| Compound | Space group | System | Method | Remark | Result | expt. |
|---|---|---|---|---|---|---|
| 2H-molybdenum ditelluride | - | shear strain of +3% between the [1-100] and [0001] directions | HSEsol | - | calculated smallest valence-to-conduction band gap at the same k-point 1.405 eV | MoTe2 (P63/mmc): smallest direct gap = 1.06 eV (roughly, as the A exciton's energy, at an unstated temperature, by spectroscopic ellipsometry, on exfoliated multilayer flakes) |
| strontium oxide (SrO) | Pm-3m, no. 221 | - | r2SCAN0 | - | calculated smallest valence-to-conduction band gap at the same k-point 5.427 eV; energy difference ΔE vs. the rock salt (B1) structure 384.8 meV atom⁻¹ | SrO (phase not stated): smallest direct gap = 5.79 eV (2 K, at X) |
| cesium rubidium silver antimonide Cs3Rb2AgSb2 | R-3m, no. 166 | - | HISS | - | calculated smallest valence-to-conduction band gap at the same k-point 2.018 eV | - |
| aluminum nitride (AlN) | P42/mnm, no. 136 | - | mTASK | - | calculated smallest valence-to-conduction band gap at the same k-point 5.812 eV | AlN (F-43m): smallest direct gap = 5.93 eV (film, spectroscopic ellipsometry) |
| RbBaAs | F-43m | on the lattice of RbBaP | SCAN0 | - | calculated smallest valence-to-conduction band gap at the same k-point 2.534 eV | - |
| cubic magnesium silicide | - | (001)-plane biaxial strain: -1% | DFT-LDA | doubtful: the gap is so narrow that the bands may be crossed or inverted | calculated smallest valence-to-conduction band gap at the same k-point 2.026 eV | unstrained Mg2Si (Fm-3m): smallest direct gap = 2.17 eV |
| Pd2TlRbCs2S4 | Cm, no. 8 | shear strain of +2.25% between the [001] and [010] directions | HSE06 hybrid DFT | - | calculated smallest valence-to-conduction band gap at the same k-point 2.339 eV | - |
| cesium aluminum selenide CsAlSe3 | Cc, no. 9 | (001)-plane biaxial strain: -0.8% | GGA-PBEsol | - | calculated smallest valence-to-conduction band gap at the same k-point 1.824 eV | - |